Calculations on MgZn3Se3Te (P3m1) with DFT-HSE06 yield a theoretical direct gap E<sub>g</sub>,dir of 1.519 eV. With DSH, we obtain for Ga<sub>2</sub>MoWO<sub>8</sub>F<sub>2</sub> (P-4m2, No. 115) a theoretical direct gap E<sub>g</sub>,dir of 6.781 eV. Calculations on ordered AlP<sub>0.75</sub>As<sub>0.25</sub> (R3m, No. 160) ((0001) biaxial strain, ε = -1%) with PBEsol+D3(BJ) yield a theoretical direct gap E<sub>g</sub>,dir of 2.102 eV. Calculations on Ga<sub>6</sub>PAs<sub>5</sub> (C222, No. 21) (at the lattice parameters of Al<sub>6</sub>PAs<sub>5</sub>) with B1WC yield a theoretical direct gap E<sub>g</sub>,dir of 1.384 eV. With DFT-r2SCAN, we obtain for HfGeO<sub>4</sub> (I4<sub>1</sub>/amd, No. 141) (at the lattice parameters of HfSiO<sub>4</sub>) (remark: doubtful) a theoretical direct gap E<sub>g</sub>,dir of 5.863 eV. With DD-r²SCANH, we obtain for monoclinic Na$_3$ScY$_2$O$_6$ (#12) a theoretical direct gap E<sub>g</sub>,dir of 7.711 eV. With r²SCAN+D3(BJ)-ATM, we obtain for SiBiTe<sub>3</sub> (R-3, No. 148) a theoretical direct gap E<sub>g</sub>,dir of 1.079 eV. When SiBiTe3 (R-3) is measured, the band gap is 0.25 eV (infrared absorption edge). Calculations on F (R-3m, No. 166) (at a pressure of 4 GPa) with HSE06+D3 (remark: doubtful: two programs disagree under rVV10) yield a theoretical direct gap E<sub>g</sub>,dir of 5.540 eV. With DFT-PBEsol, we obtain for CuAl<sub>3</sub>As<sub>2</sub>Se<sub>2</sub> (P-4m2, No. 115) a theoretical direct gap E<sub>g</sub>,dir of 0.927 eV. Calculations on ZrO<sub>2</sub> (P4<sub>2</sub>/nmc, No. 137) with DFT-HSE06 yield a theoretical direct gap E<sub>g</sub>,dir of 5.803 eV. Experimentally, ZrO2 (tetragonal, P42/nmc) has a smallest direct gap of 5.87 eV (film, nanostructure, 5 nm layers in Al2O3 nanolaminate, Al2O3 absorption subtracted, optical transmission and reflection). With AM05, we obtain for CdZnTe2 (Pmm2) (-2% biaxial strain in the (001) plane) a theoretical direct gap E<sub>g</sub>,dir of 0.783 eV. With DFT-HSE06, we obtain for LiInS<sub>2</sub> (P-3m1, No. 164) a theoretical direct gap E<sub>g</sub>,dir of 3.463 eV. Experiment gives LiInS2 (orthorhombic, Pna21) a band gap of 3.57 eV (direct). With HISS, we obtain for Ba2ZrSnO6 (Fm-3m) (at 4.5 GPa) a theoretical direct gap E<sub>g</sub>,dir of 7.152 eV. As measured, BaZr0.5Sn0.5O3 (alloy, Pm-3m) at ambient pressure has a band gap of 4.2 eV (UV-vis diffuse reflectance at room temperature). Calculations on Cd5SSeTe3 (R3m) with r²SCANh yield a theoretical direct gap E<sub>g</sub>,dir of 1.083 eV. With DFT-HSE06, we obtain for AlGa<sub>5</sub>N<sub>6</sub> (R3, No. 146) a theoretical direct gap E<sub>g</sub>,dir of 3.589 eV. With DFT-HSE06, we obtain for MgNb<sub>2</sub>S<sub>6</sub> (C2/m, No. 12) a theoretical direct gap E<sub>g</sub>,dir of 2.137 eV. With PBEsol+D3(BJ), we obtain for As<sub>2</sub>Se<sub>3</sub> (Pnma, No. 62) a theoretical direct gap E<sub>g</sub>,dir of 0.529 eV. In experiments on As2Se3 (phase not stated), the smallest direct gap is 2.2 eV (single crystal, optical absorption and photoconduction). Calculations on GaAl5As6 (C222) (on the lattice of GaAl5P6) with DFT-HSE06 yield a theoretical direct gap E<sub>g</sub>,dir of 1.921 eV. Calculations on ordered Ge<sub>0.25</sub>Sn<sub>0.75</sub>O<sub>2</sub> (Pmmm, No. 47) (at the lattice parameters of HfSn<sub>3</sub>O<sub>8</sub>) with GW (G0W0@r²SCAN) yield a theoretical direct gap E<sub>g</sub>,dir of 1.834 eV. Calculations on CaPbSO<sub>6</sub> (P312, No. 149) with DFT-r2SCAN yield a theoretical direct gap E<sub>g</sub>,dir of 2.230 eV. With DSH, we obtain for AlTaO<sub>4</sub> (C2/m, No. 12) (at the lattice parameters of GaTaO<sub>4</sub>) a theoretical direct gap E<sub>g</sub>,dir of 7.622 eV. Calculations on Mg3ZnS4 (Cmmm) with HSEsol yield a theoretical direct gap E<sub>g</sub>,dir of 2.431 eV. Calculations on ScAuGe (F-43m, No. 216) with DFT-HSE06 yield a theoretical direct gap E<sub>g</sub>,dir of 1.278 eV. Calculations on Ba<sub>2</sub>AgSbO<sub>6</sub> (I4/m, No. 87) with DFT-HSE06 yield a theoretical direct gap E<sub>g</sub>,dir of 2.243 eV and a harmonic mean of the directional hole effective masses of 2.118 m₀.